Computed values

ordered K0.5Li0.5TaO3 (#146) (at 3 GPa) was studied in DFT (PBEsol), where its volume equals 11.9 Å3/atom.
ZnHgMgTe3 (#44) (ε_[010] = +1%, uniaxial) was studied in PET-OMAD-S (machine-learned potential), where its volume equals 32.0 Å3/atom.
Within DFT (PBEsol), Fe (Fm-3m) (remark: doubtful) is found to have a volume of 9.9 Å3/atom. Experiment gives Fe (Fm-3m) a volume of 11.58 Å³/atom (diffraction).
ZnSiN2 (R-3m) was studied in DFT (PBEsol), where its volume equals 8.5 Å3/atom.
Within DFT (PBE), ordered CuAl0.5Ga0.5O2 (#164) (-1% isotropic strain within the (0001) plane) is found to have a volume of 10.6 Å3/atom.
Within r2SCAN meta-GGA, ordered Cd0.75Zn0.25S (#215) (at 4.5 GPa) is found to have a volume of 22.3 Å3/atom.
Within MACE-MPA-0 (machine-learned potential), rock-salt germanium monoselenide (#225) (at 3 GPa) is found to have a volume of 21.7 Å3/atom. In experiments on GeSe (Pnma) at ambient pressure, the volume is 22.57 Å³/atom (diffraction).
Within DFT-LDA, Zr2HfO6 (#71) is found to have a volume of 10.5 Å3/atom.
Ta2HfC3 (Immm) was studied in DFT (PBEsol), where its volume equals 11.4 Å3/atom.
Within optB88-vdW, β-gallia (#12) is found to have a volume of 10.8 Å3/atom. Experimentally, it has a volume of 10.44 Å³/atom (273 K, diffraction).
Within r2SCAN meta-GGA, rutile VO2 (P42/mnm) is found to have a volume of 9.7 Å3/atom. In experiments on it, the volume is 9.77 Å³/atom (diffraction).
wurtzite magnesia (+3% isotropic strain within the (11-20) plane) was studied in SCAN, where its volume equals 12.0 Å3/atom. In the lab, unstrained MgO (Fm-3m) shows a volume of 9.35 Å³/atom (300 K, diffraction).